DFT results

| crystal | space group | case | functional | result | experimental value |
|---|---|---|---|---|---|
| F5Fe4O3 | Amm2, #38 | - | PBEsol | maximum spin magnetic moment on a single atom 3.734 μ_B | - |
| MnPS3 | C2/m, #12 | biaxially strained by +1% in the (001) plane | rev-vdW-DF2 | maximum spin magnetic moment on a single atom 4.174 μ_B; strain energy per atom 1.458 meV/atom; average of the two in-plane principal stresses (tension taken as positive) 1.274 GPa | unstrained MnPS3 (C2/m): ordered moment = 4.43 μB (for Mn, by neutron diffraction) |